Simulation summary

Tl2As (P-62m) | PBEsol | D_calc 10.09 g/cc | DOS at EF 0.49 per eV per atom
BaSn₄Te₅ (I4/m, no. 87) | r²SCAN+rVV10 | cell volume per atom 34.3 Å3/atom
samarium arsenate (I4₁/a, no. 88) | r2SCAN (remark: 4f moments left out) | net spin moment 0.00 μB per atom
KLiBaH₄ (I4mm, no. 107) | the Bethe-Salpeter equation (on r²SCAN's bands) | BSE binding energy of the lowest singlet exciton 0.646 eV | E(S1) − E(T1) 300.4 meV
NiAlSi₂P₄ (I4̄2m, no. 121) | r2SCAN | ΔHf -0.37 eV per atom
rock-salt LaSb (Fm-3m) | PBEsol | ΔHf -1.25 eV per atom; vs measured: formation enthalpy = -261.1 kJ/mol (300 K, direct-reaction isoperibol calorimetry)
CsSnI₂Cl (Pnma, no. 62) | r²SCAN+rVV10, averaged at 300 K | average hole effective mass 0.09 m₀
double perovskite Na₂LiAlH₆ | r²SCAN+rVV10 | net spin moment 0.00 μB per atom
AgHg3SbO6 (R-3c) | r²SCAN, harmonic | antimony mean force constant ⟨F⟩ calculated with r2SCAN 526 N/m
Cs3Zr4Se8 (R3m) | PBEsol | net spin moment 0.00 μB per atom
brannerite-type zinc metavanadate, temperature: 300 | self-consistent phonons (a learned potential corrected by PBEsol, on DFT's structure as the potential relaxed it when warm) | minimum static SCPH frequency in the superlattice at 300 K with a PBEsol-corrected potential 26 1/cm | static ω_min of the cell-doubling modes (SCPH, 300 K, PBEsol-corrected potential) 38 1/cm | static frequency of the lowest zone-centre optic mode at 300 K from SCPH using a potential corrected to PBEsol 60 1/cm | lowest static ω_opt(Γ) if that mode is polar (SCPH, 300 K, PBEsol-corrected potential) 60 1/cm | anharmonicity score σ^A at T = 300 K from SCPH using an ML potential corrected to PBEsol 0.24 | phonon free energy Fph (300 K, SCPH, PBEsol-corrected machine-learning force field) 44.9 meV/atom
Hf₂TiC₂Cl₂ (R3̄m, no. 166) | r²SCAN+rVV10 | net spin moment 0.00 μB per atom
Tl2VO2F3 (Cm) | r2SCAN | ε_inf 3.32 | lowest zone-center optical phonon frequency 31 1/cm | top of the phonon spectrum at Γ with the LO–TO correction applied 931 1/cm
Th₅BBi₃ (P6₃/mcm, no. 193) | r²SCAN+rVV10 | ΔHf -0.67 eV per atom
CsCaTaO₄ (R3̄, no. 148) | r2SCAN | calculated Eg^dir 4.79 eV
TiRh₂ (Pnma, no. 62), wavelength: 633, thickness: 10 | r²SCAN, for the best-conducting or the mean polarisation | lowest plasmon energy (best-conducting or mean polarization) 10.51 eV
TeBr2Cl2 (I-42m) | r²SCAN+rVV10 | net spin moment 0.00 μB per atom
Pb₃Te₂Br₂ (C2/m, no. 12) | r²SCAN+rVV10 | net spin moment 0.00 μB per atom
bismuth nickel manganese oxide (R3, no. 146) | r²SCAN+U | largest atom-resolved magnetic moment 2.75 μB | saturation magnetisation μ_0M_s 0.49 T | energy by which FM order is favored over the best competing order 18 meV per magnetic atom; vs measured: Bi2NiMnO6 (monoclinic double perovskite, C2): saturation moment per atom = 0.41 μB (ceramic, 5 K, magnetic hysteresis loop)
ScCrB₄ (Cmmm, no. 65) | r2SCAN | net spin moment 0.00 μB per atom
AgSeS (Pmn2₁, no. 31) | PBEsol with the coupling to phonons | γ 4.77 mJ/(mol K²)
diniobium carbide (P3̄m1, no. 164) | PBEsol | electron-phonon resistivity at 300 K along the direction of highest conductivity 34.15 μΩ-cm | electrical resistivity anisotropy ratio (max/min) 1.05 | 300 K nanowire resistivity for a square cross section 8 nm on a side 62.0 μΩ-cm
NbMoSi4 (F222) | PBEsol | ΔHf -0.55 eV per atom
CsCu₂S₂ (I4/mmm, no. 139) | r2SCAN | ΔHf -0.70 eV per atom